Simulation summary

Mo2Zr2C3 (#166) / DFT-PBEsol / volume: 12 A^3/atom
Na2ScSbS4 (P2/m) / MACE-MPA-0 (machine-learned potential) / volume: 22 A^3/atom
NbTe (P-6m2) / DFT (LDA) / volume: 21 A^3/atom
Cu4Zn2Sn2SeS7 (Pm) / r2SCAN0 / volume: 20 A^3/atom
MgSe2 (#58) / DFT-PBEsol / volume: 23 A^3/atom
PdFr2H6 (#225), pressurized to 4 GPa / PET-MAD-S 1.6 (machine-learned potential) / volume: 19 A^3/atom
V2CuLiMg2O8 (#38) / MS0 / volume: 11 A^3/atom
Ga7Sb5As2 (#160), pressurized to 1 GPa / DFT-HSE06 / volume: 27 A^3/atom
GaCsAsH (#156) / r2SCAN+D3(BJ) / volume: 24 A^3/atom
SnHf3C (#221) / DFT-PBEsol / volume: 18 A^3/atom
SrZnF4 (I41/a) / DFT-PBEsol / volume: 14 A^3/atom; vs measured: volume 14.42 Å³/atom (diffraction)
epsilon1-Cu3Ge (Pmmn), -1% uniaxial strain along [001] / r2SCAN+D3(BJ)-ATM / volume: 12 A^3/atom
Cd4SSe2Te (#38) / Stillinger-Weber (force field) / volume: 28 A^3/atom
Mg2SrH6 (#123), pressurized to 8 GPa / DFT-PBEsol / volume: 11 A^3/atom
ZnAuPdCa (#160) / WC / volume: 20 A^3/atom
Zn4Hg2TeSSe4 (#5) / DFT-HSE06 / volume: 25 A^3/atom